Simulation summary

| compound | symmetry | case | theory | calculated band gap [eV] | measured |
|---|---|---|---|---|---|
| As2 B1 Ga1 | #115 | +2% biaxial strain parallel to (001) | GW (G0W0@PBE) | 1.2 | - |
| Ge1 Mg1 N2 | #166 | +1.5% biaxial strain parallel to (0001) | HSE06@PBE | 3.5 | Ge1 Mg1 N2 (Pna21): band gap = 4.28 eV (film, optical transmittance) |
| InAl2As3 | I-4m2 | on the lattice of GaAl2As3 | PBE | 1.3 | - |
| 4H-ZnS | - | - | PBE+D3 | 2.1 | band gap = 3.85 eV (4H) |
| Ag1 Au1 Pd2 Sn1 | #156 | lattice parameters set to Pd$_2$AuInSn values | PBE | 0.0 | - |
| hexagonal diamond Si | - | - | HSE06 | 1.0 | optical gap = 1.2 eV (4H, single crystal) |
| rock-salt PbS | - | +3.6% biaxial strain parallel to (001), zero out-of-plane strain | GW (G0W0@PBE) | 1.0 | unstrained PbS (Fm-3m): band gap = 0.41 eV (bulk) |
| tetragonal PtS | - | -4.5% biaxial strain parallel to (001) | GW (G0W0@PBE) | 0.6 | unstrained PtS (P42/mmc): optical gap = 0.8 eV (300 K, direct) |
| rock-salt BaTe | #225 | -2% biaxial strain parallel to (001) | HSEsol | 2.1 | - |
| Br4 K2 Pt1 | #123 | +2% biaxial strain parallel to (001), zero out-of-plane strain | PBEsol | 1.4 | - |
| zinc-blende GaSb | #216 | - | WC | 0.0 | band gap = 0.67 eV (direct) |
| rock-salt CsCl | #225 | - | PBEsol | 4.9 | CsCl (Pm-3m): band gap = 8.3 eV |
| HfNiSn half-Heusler | - | - | r²SCAN | 0.5 | band gap = 0.22 eV (half-Heusler, approximate, undoped) |
| Al1 B2 N3 | #119 | +1.6% biaxial strain parallel to (001) | GW (G0W0@PBE) | 4.6 | - |
| zinc-blende BP | F-43m | - | GW (G0W0@PBE) | 2.0 | band gap = 2.0 eV (adamantine, 300 K) |
| Al1 Ga2 Sb3 | #44 | - | PBE0@PBE | 1.7 | - |